- MoPt3Zn2 [P4/mmm]: PBEsol+DMFT highest long-lived on-site d-electron moment in the paramagnetic (PM) phase 0.154 Bohr magnetons, largest unscreened (instantaneous) d-shell local moment 1.788 Bohr magnetons, mass enhancement m*/m 1.067
- MgPSe2Br [C2/m]: r2SCAN density ρ 3.840 g/cm^3, nearest-neighbor distance averaged over all atoms 2.440 Å, cell length a 13.44 Å, lattice constant b 3.692 Å, lattice parameter c 10.22 Å, angle β between the conventional lattice vectors a and c 90.52 °
- BiSbSe2Te [P21/m], 3 GPa: optB88-vdW (remark: without LO-TO splitting) maximum zone-center phonon frequency (no LO-TO splitting) 181 cm-1 [experiment: BiSbSe2Te (alloy, R-3m) at ambient pressure: highest zone-centre phonon 186.6 cm⁻¹ (5 K, Raman)]
- CuCl3 [C2/m], uniaxial strain ∥ [001]: -2.4%: rVV10 net spin moment 0.00 μB per atom
- Al3PAs2 [I-4m2]: LDA formation enthalpy -0.51 eV per atom
- Mg3RhAg2 [P4/mmm]: HSE06 (remark: doubtful: it includes the strain energy of another functional's geometry) formation enthalpy -0.39 eV per atom
- MgZn2S3 [R3m]: PBEsol calculated energy band gap 2.31 eV
- KIrS2 [R-3m]: optB88-vdW orientationally averaged effective hole mass (harmonic average) 0.908 m0, GH 43.60 GPa, aggregate Young's modulus Y (VRH) 109.6 GPa, c11 176.6 GPa, c12 50.47 GPa
- trigermanium tetranitride [I-43d]: LDA V/N 11.3 Å^3/atom
- Ca2MnNi2 [C2/m]: PBEsol cell length a 6.543 Å, lattice constant b 8.868 Å, lattice parameter c 4.084 Å, density ρ 4.523 g/cm^3, nearest-neighbor distance averaged over all atoms 2.637 Å, angle β between the conventional lattice vectors a and c 128.5 °
- ordered PdSnSe2.5S0.5 [Cm]: rVV10 V/N 26.8 Å^3/atom
- La2CuSi [Fm-3m]: PBEsol lowest optical phonon frequency at Γ (imaginary shown as negative) 54.27 cm-1
- Cd2Zn3STe4 [R3m]: r2SCAN (remark: without LO-TO splitting) maximum zone-center phonon frequency (no LO-TO splitting) 307 cm-1
- ordered LaRuSi0.5Ge0.5 [Imma]: PET-OMAD-S (machine-learned potential) formation enthalpy -0.79 eV per atom
- Ti6CN5 [P-3m1]: PBEsol c33 531.5 GPa, c44 229.0 GPa, polycrystalline Poisson's ratio ν (Hill average) 0.219, longitudinal sound velocity vl (polycrystalline) 10.21 km s⁻¹, vt (polycrystal) 6.124 km s⁻¹, Debye characteristic temperature from elastic data 956.2 K
- Mg2PtSi [P63/mmc]: HISS calculated energy band gap 0.00 eV
- barium fluosilicate [R-3m]: vdW-DF2 V/N 13.8 Å^3/atom [experiment: volume 13.08 Å³/atom (diffraction)]
- HfSnGe2O8 [Cm]: PBEsol vt (polycrystal) 3.099 km s⁻¹, Debye characteristic temperature from elastic data 450.7 K
- Y2Ga3N5 [Imm2]: PBEsol electron effective mass m* 0.91 m0
- cubic monocalcium silicate perovskite, uniaxial strain ∥ [001]: -1%: MACE-MPA-0+D3(BJ) (machine-learned potential) (remark: without LO-TO splitting) maximum zone-center phonon frequency (no LO-TO splitting) 773 cm-1
- ordered Hg0.125Zn0.875Te [P3m1]: PBEsol (remark: without LO-TO splitting) maximum zone-center phonon frequency (no LO-TO splitting) 200 cm-1
- LaHf2Zn3In6 [C2/m]: r2SCAN+SOC V/N 21.3 Å^3/atom
- ordered GaP0.25As0.25Sb0.5 [Pmm2]: r2SCAN orientationally averaged effective hole mass (harmonic average) 0.092 m0
- Zr2Si [P63/mmc]: r2SCAN density ρ 6.151 g/cm^3, nearest-neighbor distance averaged over all atoms 2.797 Å, cell length a 4.792 Å, lattice parameter c 5.716 Å, Zr-site bond distance averaged over the first neighbor shell 3.031 Å [experiment: Zr2Si (Al2Cu type, I4/mcm): density 6.04 g/cm³]
- HfPtPdZn [I-4m2]: HSE06 (remark: without LO-TO splitting) maximum zone-center phonon frequency (no LO-TO splitting) 187 cm-1
- ScGa3Al2N6 [P-4m2]: HLE16 electron effective mass m* 0.36 m0
- Ta4SbC2As [P-6m2]: HSE06 V/N 14.8 Å^3/atom
- Mn2GaBi3 [P-4m2]: PBEsol vt (polycrystal) 1.617 km s⁻¹, Debye characteristic temperature from elastic data 193.4 K
- BiAlSe3 [R3m]: optB86b-vdW V/N 25.0 Å^3/atom
- TiMo3Se2Te6 [P3m1], uniaxial strain ∥ [1-100]: +1%: r2SCAN+rVV10 V/N 25.0 Å^3/atom
- chromium(IV) oxide [Fm-3m], in the WO2 lattice: LDA net spin moment 0.67 μB per atom [experiment: unstrained CrO2 (tetragonal, P42/mnm): saturation moment per atom 0.667 μB (low temperature)]
- Hf2ZrVN4 [Pmmm]: r2SCAN formation enthalpy -1.82 eV per atom